Computed values

HSE06 hybrid DFT gives the point defect Sb_Ti in potassium lanthanum titanium oxide (KLaTi2O6) [P4/mmm, No. 123] (doped with 25% antimony) a theoretical widest band gap in the vicinity of the Fermi level of 3.495 eV and a theoretical energy gap between occupied and unoccupied states of 0.000 eV.
DFT (PBE) gives the point defect Ni_Li in lithium cobalt chloride (Li6CoCl8) [I4/mmm, No. 139] (1 out of 12) a net spin magnetisation per cell of 7 μ_B and a maximum site-projected spin moment of 2.334 μ_B.
DFT (PBEsol) predicts that cobalt nickel silicide (CoNiSi) [F-43m, No. 216] has a total magnetic moment per atom of 0.47 μ_B/atom.
DFT (PBEsol) gives a GeSi3Sn2(100) slab [Imm2, No. 44] (d_slab = 8.2 Å, hydrogen termination) a slab thickness between the outermost non-H nuclei of 6.286 Å and a minimum pair distance r_min (H atoms omitted) of 2.342 Å.
As measured, GeSe (Pnma) has an electron affinity of 4.27 eV (ionisation energy less the band gap). DFT-LDA gives a sheet of α-GeSe [Pnma] (2 layers) an electron affinity of 3.79 eV.
r2SCAN meta-GGA predicts that the point defect C_N (site 4 of 5) in ordered Hf0.4Zr0.2Ti0.4N [Imm2, No. 44] (doped with 20% carbon) has a density of states within about 0.4 eV of the Fermi energy of 0.339 states/eV per atom.
r2SCAN+D3(BJ) gives IInTe [P2_1/c, No. 14] an electron effective mass of 1.11 m_0.
WC gives the (001) surface of rock-salt TiN [Fm-3m] (14.9 Å film) a density of states within about 0.2 eV of the Fermi energy of 0.466 states/eV per atom.
DFT (PBEsol) gives the point defect Zn_As (q = 0) (4-fold site) in rubidium zinc arsenide (RbZn4As3) [P4/mmm, No. 123] (32-atom supercell) a theoretical energy gap between occupied and unoccupied states of 0.000 eV.
r2SCAN meta-GGA gives the point defect In_Ge in ordered Ge0.125Si0.875 [R3, No. 146] (1 out of 4) a density of states within about 0.4 eV of the Fermi energy of 0.118 states/eV per atom.
HSE06 hybrid DFT gives the (11-20) surface of HgZnSeTe [R3m] (8.8 Å film) a theoretical E_gap of 1.76 eV.
MACE-MPA-0+D3(BJ) (machine-learned potential) gives the point defect V_O (q = 0) (site 1 of 2) in O8Si2TaY [I-4m2, No. 119] (36-atom supercell, elemental reference states) an E_form of 5.92 eV.
DFT (PBE) gives an ordered Mo0.5W0.5Si2(100) slab [P4/nmm, No. 129] (4.8 Å slab) a density of states within about 0.2 eV of the Fermi energy of 0.871 states/eV per atom.
AM05 gives the point defect S_Sn (q = 0) in a sheet of tin disulfide (SnS2) (supercell of 36 atoms, under tin-rich conditions) an E_form of 3.15 eV.
HSE06@PBE predicts that ordered Sn0.5Si0.5O2 [Pc, No. 7] has a theoretical E_gap of 4.95 eV.
DFT (PBEsol) gives a (100)-oriented surface of lanthanum cobalt boride (LaCo2B2) [I4/mmm, No. 139] (7.1 Å slab) a density of states within about 0.2 eV of the Fermi energy of 0.721 states/eV per atom.
DFT (PBEsol) gives a (110)-oriented slab of calcium telluride (CaTe) (thickness ≈ 9 Å, Mg substituted for the outermost Ca) an electron affinity of 4.18 eV.
SevenNet-l3i5 (machine-learned potential) predicts that a Sr2PbO4-type cadmium stannate(010) slab (14.9 Å slab) has a surface energy σ of 0.79 J/m^2.
HSE06 hybrid DFT gives a (11-20) film of TaN (about 10 Å thick, with W for the outermost Ta) a theoretical E_gap of 0.00 eV.
r2SCAN meta-GGA gives Bi substituting for Sn (next to 6 S) in TiSn3S7Se [Cm] (1 in 6) a substitutional energy of 1.18 eV.
r2SCAN+rVV10 gives a sheet of In2SeS [R3m] (2 layers) (remark: doubtful) an E_vac − E_VBM of 6.28 eV.
DFT (PBE) predicts that a CoGeNiSi(010) slab [Pmc2_1, No. 26] (17.7 Å slab) has a density of states within about 0.2 eV of the Fermi energy of 0.377 states/eV per atom.
r2SCAN meta-GGA predicts that Pb3SSeTe [P3m1] (remark: doubtful: it includes the strain energy of another functional's geometry) has an E_form of -0.61 eV/atom.
r2SCAN meta-GGA predicts that Au substituting for Pt in PtIn2 [Fm-3m] (1 in 8) has a unit-cell edge length a of 6.429 Å, a doped-site bond distance d_avg, averaged over the 8 nearest neighbours of 2.838 Å and a change in cell volume per atom of 0.866 %.
DFT (PBE) gives a Ge2Si(100) slab [I-4m2, No. 119] (d_slab = 4.0 Å, hydrogen termination) an E_vac − E_VBM of 4.99 eV.
LAK predicts that the point defect Zr_Sc in scandium bismuth oxide (ScBiO3) [R3c, No. 161] (1 out of 6) has a theoretical widest band gap in the vicinity of the Fermi level of 3.545 eV and a theoretical energy gap between occupied and unoccupied states of 0.000 eV.
B3LYP predicts that ordered Sn0.5Ge0.5TiO4 [P3, No. 143] has a theoretical E_gap of 5.62 eV.
DFT (PBE) predicts that the point defect V_F (q = 0) (3-fold site) in magnesium fluoride (MgF2) [Imma, No. 74] (24-atom supercell) has a net spin magnetisation per cell of 1 μ_B and a maximum site-projected spin moment of 0.035 μ_B.
PBE+D3(BJ) predicts that indium aluminum telluride (InAlTe3) [Cm, No. 8] has an average layer spacing d_avg of 9.866 Å.
DFT (PBEsol) predicts that an AsLiN4NaP(100) slab [I-4, No. 82] (7.4 Å slab) has a work function Φ of 5.86 eV.
r2SCAN meta-GGA gives LaNbO8Si2 [I-4m2, No. 119] an elastic stiffness coefficient c33 of 449.6 GPa, an elastic stiffness coefficient c44 of 54.23 GPa, a Hill-averaged Poisson ratio of 0.339, a longitudinal wave speed cL in a polycrystal of 7.569 km s⁻¹, a transverse wave speed cT in a polycrystalline solid of 3.732 km s⁻¹ and a θD^el of 546.9 K.
DFT (PBEsol) predicts that the point defect Ti_Hf (q = 0) (site 3 of 4) in C2Hf4N3Ti [Cm, No. 8] (30-atom supercell) has a density of states within about 0.4 eV of the Fermi energy of 0.263 states/eV per atom.